Simulation summary

| Crystal | Space group | Case | observed | Method | Remark | Result |
|---|---|---|---|---|---|---|
| C3HfNbW2 | R3m | neutral C self-interstitial, pure-element reservoirs, 28-atom supercell | - | PET-OMat-S (machine-learned potential) | - | defect formation enthalpy ΔH_f -0.07 eV |
| rutile GeO2 | P4_2/mnm | (100) surface, t_film = 11.1 Å | - | DFT-r2SCAN | - | electron affinity 5.88 eV |
| Cl6Na3Y | R-3 | (11-20) surface, t_film = 3.5 Å | - | DFT-PBE | doubtful: it includes the strain energy of another functional's geometry | γ_surf 0.26 J/m^2 |
| wurtzite CdS | - | (10-10) surface, t_film = 10.9 Å | CdS (P63mc): electron affinity = 4.5 eV (approximate value) | DFT-r2SCAN | - | electron affinity 4.37 eV |
| Bi4SSeTe4 | C2/m | 2D sheet, 2-layer stack | - | DFT (LDA) | - | IP 5.38 eV |
| CMoNZr | P3m1 | - | - | DFT (LDA) | - | lowest optical phonon frequency at Γ (imaginary shown as negative) 160.6 cm^-1 |
| C4GeSi7 | P3m1 | neutral Ge-on-Si antisite (site 3 of 7), pure-element reservoirs, 36-atom supercell | - | MACE-MPA-0 (machine-learned potential) | doubtful: it includes the strain energy of another functional's geometry | defect formation enthalpy ΔH_f 1.10 eV |
| InLaPt | P-62m | (10-10) surface, t_film = 13.2 Å | - | DFT-PBEsol | - | work function φ 2.93 eV |
| BaTe6Zr | Amm2 | neutral Te self-interstitial, 32-site supercell | - | PBE+D3(BJ) | - | DOS within ~0.4 eV of E_F 0.386 states/eV per atom |
| S3Se4TeZr4 | - | 2D sheet | - | DFT-PBEsol | - | theoretical VBM–CBM gap 0.28 eV |
| CuNiZn2 | Pmmm | (110) surface, t_film = 10.4 Å | - | DFT-r2SCAN | doubtful: it includes the strain energy of another functional's geometry | γ_surf 1.41 J/m^2 |
| CuInPI | R3m | (11-20) surface, 10.3 Å film | - | DFT (LDA) | - | γ_surf 0.53 J/m^2 |
| MoS2Se2W | Cm | - | MoS2Se2W (alloy, P63/mmc): optical gap = 1.74 eV (nanostructure, UV-Vis absorbance) | HSE06@PBE | - | theoretical VBM–CBM gap 1.33 eV |
| CoFe3 | Cmmm | - | - | EAM (force field) | - | volume 11.5 Å3/atom |
| ClFSr | P6_3/mmc | (11-20) surface, t_film = 8.2 Å | - | SevenNet-0 (machine-learned potential) | - | γ_surf 0.49 J/m^2 |
| HfTiSe4 | C2/m | sheet, 1 layer | - | rVV10 | - | formation energy -1.06 eV atom⁻¹ |
| IrSi4Ti3 | Pm | Ge on the Si site (site 2 of 4), 6.25% Ge-doped | - | vdW-DF | doubtful: the average over energy may be far from the value at the Fermi level itself, and can even change the other way | DOS within ~0.4 eV of E_F 0.555 states/eV per atom |
| hcp Cd | P6_3/mmc | - | - | DFT-PBEsol | - | avg. Fermi velocity v_F 13.65 10⁵ m/s |
| Cu2GaO4Sc | P-3m1 | Cd on the Ga site, on 1 of 4 sublattice sites | - | r2SCAN+D3(BJ) | - | substitution energy 2.54 eV |
| Ti5NbN6 | C2/m | - | - | DFT-PBEsol | - | theoretical VBM–CBM gap 0.00 eV |
| Sn2GeSiO8 | P2 | neutral Ge-on-Si antisite, 48-atom cell, from the pure elements | - | DFT-PBEsol | - | defect formation enthalpy ΔH_f 2.95 eV |
| AsCu6Pt | Fm-3m | Cd on the Pt site, on 1 of 4 sublattice sites | - | DFT-PBE | - | unit-cell parameter a 7.518 Å; average bond length at the dopant site (12 nearest neighbors) 2.696 Å; relative change in volume per atom 1.263 % |
| Cd2S2SeZn | Imm2 | - | - | MACE-MPA-0 (machine-learned potential) | - | volume 25.3 Å3/atom |
| cubic BaO3Sn | - | Au on the Ba site, 12.5% Au-doped | - | DFT-PBEsol | - | net spin magnetization integrated over the cell 1 μ_B; largest single-site spin moment (m_max) 0.454 μ_B |